| Compound | Space group | Case | Method | Result | measured |
|---|---|---|---|---|---|
| BaPdCdGa2 | P4/nmm | - | DFT (PBEsol) | density of states within about 0.2 eV of the Fermi level 0.654 states/eV per atom | - |
| B2 CsCl | - | (111) plane strained biaxially by +1.5% | DFT (PBEsol) | volume 34.4 Å³/atom | unstrained CsCl (Pm-3m): volume 34.84 Å³/atom (diffraction) |
| RuAsP | Pmn2_1 | uniaxially strained by -2.25% along [001] | DFT (PBE) | lowest optical phonon at the zone centre (negative if imaginary) 129.5 cm⁻¹ | - |
| Tl3AsSe3 | R3m | +2% biaxial strain in the (10-10) plane, other dimensions held | DFT (PBE) | mean electron mass 0.42 m_e | - |
| Cu2TlTe2 | I4/mmm | (001) plane strained biaxially by +1% | DFT (PBE) | strain normal to the (001) plane -0.922 % | - |
| Sc4HfGeSi2O14 | Cm | - | r2SCAN meta-GGA | density 4.288 g/cm³; mean distance to the nearest neighbour 1.785 Å; lattice constant a 10.67 Å; lattice constant b 8.678 Å; lattice constant c 6.535 Å; β of the conventional cell 114.5 ° | - |
| NbW2S6 | - | two-dimensional crystal, +1.2% uniaxial strain along the shortest lattice vector | PET-MAD-S 1.6 (machine-learned potential) | energy relative to the unstrained cell 1.498 meV/atom; uniaxial stress, positive in tension 1.301 N/m | - |
| Mg4MnO5 | R-3m | uniaxially strained by +0.8% along [0001] | DFT (PBE) | largest spin moment on one atom 4.435 μB; energy relative to the unstrained cell 0.529 meV/atom; uniaxial stress, positive in tension 2.361 GPa | - |
| B2 ZnAu | - | - | r2SCAN meta-GGA | density of states within about 0.2 eV of the Fermi level 0.227 states/eV per atom; mean Fermi velocity 15.24 10⁵ m/s | - |
| CdI2-type SnSe2 | - | - | PBE+D3(BJ) | shear modulus (Hill average) 20.02 GPa; Young's modulus (Hill average) 50.42 GPa; elastic constant C11 104.0 GPa; elastic constant C12 28.51 GPa; elastic constant C13 18.07 GPa | - |
| YLu3Ni4Sb4 | P-43m | - | HSE03 | calculated smallest direct gap 0.264 eV | - |
| In3P2As | P3m1 | (0001) plane strained biaxially by -0.75% | PET-OMat-S+D3(BJ) (machine-learned potential) | energy relative to the unstrained cell 1.262 meV/atom; mean in-plane stress, positive in tension -0.993 GPa | - |